Computed values

When BiCs2H (No. 63) is calculated with r2SCAN meta-GGA, the mean atomic volume is 41.7 Å^3/atom. When indium selenide bromide (No. 160) is calculated with HSE06 hybrid DFT, the mean atomic volume is 32.4 Å^3/atom. When LiMn3N (No. 221) is calculated with r2SCAN meta-GGA, the mean atomic volume is 12.5 Å^3/atom. We ran r²SCAN+U on Ni3TeO6 (R3) and found that its mean atomic volume is 10.4 Å^3/atom. Experiment gives it a volume of 10.34 Å³/atom (diffraction). When Au3Cs (No. 191) is calculated with r2SCAN meta-GGA, the mean atomic volume is 32.5 Å^3/atom. When BaAu5 (P6/mmm) is calculated with GGA-PBEsol, the mean atomic volume is 21.4 Å^3/atom. Experimentally, it has a volume of 21.23 Å³/atom (diffraction). When bismuth chloride (No. 182) is calculated with r²SCAN+D4, the mean atomic volume is 29.0 Å^3/atom. When BiCl3 (Pna21) is measured, the volume is 27.58 Å³/atom (diffraction). When magnesium hydride (No. 146) is calculated with r2SCAN meta-GGA, the mean atomic volume is 10.9 Å^3/atom. Measurements on MgH2 (P42/mnm) find a volume of 10.27 Å³/atom (diffraction). When zirconium dioxide (No. 57) is calculated with r2SCAN meta-GGA, the mean atomic volume is 11.1 Å^3/atom. Measurements on ZrO2 (P21/c) find a volume of 11.88 Å³/atom (diffraction). We ran r²SCAN+rVV10 on Sb3Te (No. 164) (spin-restricted) and found that its mean atomic volume is 30.2 Å^3/atom. We ran r2SCAN meta-GGA on CsCuS4 (No. 15) and found that its mean atomic volume is 27.6 Å^3/atom. Measurements on CsCuS4 (P212121) find a volume of 25.62 Å³/atom (diffraction). We ran r2SCAN meta-GGA on Na6MgCH4Cl8 (F-43m) and found that its mean atomic volume is 18.9 Å^3/atom. We ran r²SCAN+D4 on Bi2ILaO4 (No. 123) and found that its mean atomic volume is 19.4 Å^3/atom. In the lab, it shows a volume of 19.32 Å³/atom (diffraction). We ran GGA-PBEsol on CaCd2In (No. 123) and found that its mean atomic volume is 23.9 Å^3/atom. When AlGaN4P2 (No. 1) is calculated with HSE06 hybrid DFT, the mean atomic volume is 13.1 Å^3/atom. When NaHg2 (P6/mmm) is calculated with GGA-PBEsol, the mean atomic volume is 23.4 Å^3/atom. As measured, it has a volume of 23.58 Å³/atom (diffraction). We ran r2SCAN meta-GGA on LiGa2SbO6 (Pmn21) and found that its mean atomic volume is 10.3 Å^3/atom. When Ag2Li2Pd (No. 166) is calculated with r2SCAN meta-GGA, the mean atomic volume is 15.4 Å^3/atom. When NaCu2NbS4 (P-42m) is calculated with r2SCAN meta-GGA, the mean atomic volume is 26.0 Å^3/atom. Experimentally, NaCu2NbS4 (Ama2) has a volume of 23.76 Å³/atom (293 K, diffraction). We ran r2SCAN meta-GGA on LiMnO4 (Cmcm) and found that its mean atomic volume is 11.9 Å^3/atom. In experiments on it, the volume is 12.27 Å³/atom (diffraction). We ran GGA-PBEsol on GeO4Ti (No. 18) and found that its mean atomic volume is 9.7 Å^3/atom. When SbSiTi2 (No. 194) is calculated with r2SCAN meta-GGA, the mean atomic volume is 18.8 Å^3/atom. We ran DFT-LDA on Be(SCN)2 (C2) and found that its mean atomic volume is 17.4 Å^3/atom. When AgAlLi6Sn (No. 156) (spin-restricted) is calculated with r2SCAN meta-GGA, the mean atomic volume is 16.7 Å^3/atom.